DFT results

Crystal & Symmetry & System & Method & Computed band gap [eV] & lab value \\
\hline
Au2 Hg2 Mg3 Sb4 & P$\bar{3}$m1 & - & HSE06 & 0.0 & - \\
Ge4 Ni1 Pd2 Pt1 & Pm & +1.5% [001] uniaxial strain & HSE06 & 0.0 & - \\
10H-zinc sulfide & - & strained +1.5% in shear between [11$\bar{2}$0] and [1$\bar{1}$00] & PBEsol & 2.1 & unstrained ZnS (β, F-43m): band gap = 3.54 eV (300 K) \\
Al1 As1 N5 P5 & P$\bar{6}$m2 & - & vdW-DF-C09 & 0.0 & - \\
Mo3 S4 Se2 & Cm & - & HSE06+D3 & 1.5 & - \\
As1 Au1 Sr1 & P6$_3$/mmc & using the SrAuP cell parameters & TPSS & 0.0 & - \\
LiSr2CuO4 & P4/mmm & - & B3PW91 & 2.1 & - \\
Co1 Lu1 & R$\bar{3}$m & - & PBEsol & 0.0 & - \\
Au1 Fe1 Pd4 & Pmmm & spin-parallel state & HISS & 0.0 & - \\
Na2FeC5N6H4O3 & Pnnm & -2% biaxial strain in the (001) plane & DSH & 6.1 & unstrained Na2FeC5N6H4O3 (Pnnm): optical gap = 2.5 eV (single crystal, along c, 100 K, polarized absorption) \\
As1 Ga8 P3 Sb4 & C2 & using the Al$_8$AsP$_3$Sb$_4$ cell parameters & PBE0-1/3 & 2.5 & - \\
In1 Si1 Te3 & P$\bar{3}$1m & strained +3% in shear between [11$\bar{2}$0] and [1$\bar{1}$00] & vdW-DF3-opt1 & 0.3 & - \\
Cd1 Mg1 Si4 Y6 & P4/mmm & using the MgCdY$_6$Al$_4$ cell parameters & PBEsol & 0.0 & - \\
As1 Ca1 Na1 & F$\bar{4}$3m & - & HSE06 & 2.3 & - \\
tin diselenide (SnSe$_2$) & I4/mcm & - & LMBJ & 0.0 & SnSe2 (1T layered hexagonal (trigonal), P-3m1): band gap = 1.0 eV (optical absorption) \\
C$_{14}$H$_{22}$Cl$_2$Cu$_2$N$_4$O$_2$ & P$\bar{1}$ & 2 GPa & PBEsol+D3(BJ) & 0.9 & - \\
Pu3Ge & P4mm & - & HSE12s & 0.0 & - \\
Sb4 Se1 Te5 & Imm2 & - & r²SCAN & 0.0 & - \\
Cd2 Hg1 S4 Zn1 & R3m & - & HSE06 & 1.6 & - \\
C$_4$H$_5$F$_3$O$_3$ & P$\bar{1}$ & 6 GPa & TPSSh & 6.1 & - \\
Ga4 Sn1 Te7 & Pc & - & revM06 & 3.3 & - \\
Cu1 In4 Ni2 & R$\bar{3}$m & using the Ni$_2$CuSn$_4$ cell parameters & r2SCAN+rVV10 & 0.0 & - \\
MnPtCu2 & P4/mmm & at 2.5 GPa & HISS & 0.0 & - \\
Fe2 Ga2 Se5 & P$\bar{3}$m1 & using the Fe$_2$Ga$_2$S$_5$ cell parameters & PBEsol+SOC & 0.0 & - \\
C$_7$H$_7$ClO$_4$ & P$\bar{1}$ & - & HLE17 & 3.1 & - \\
kesterite CZTSe & I$\bar{4}$ & - & r2SCAN0 & 1.6 & band gap = 1.0 eV (kesterite, approximate value) \\
Ga1 La2 O6 Sc1 & C2/m & using the La$_2$ScAlO$_6$ cell parameters & PBEsol0 & 6.3 & - \\
Ge2 Ru1 & Cmce & - & HSE06 & 0.0 & - \\
C6H16ClN & P31c & - & rVV10 & 5.5 & - \\
Mg6SSeTe4 & P3m1 & - & r²SCAN & 2.4 & - \\
Ag1 Sn1 Zr1 & I4/mmm & using the ZrAgGe cell parameters & WC & 0.0 & - \\
monoclinic aluminum niobate & C2/m & -0.75% [010] uniaxial strain & r2SCAN+D3(BJ) & 4.1 & - \\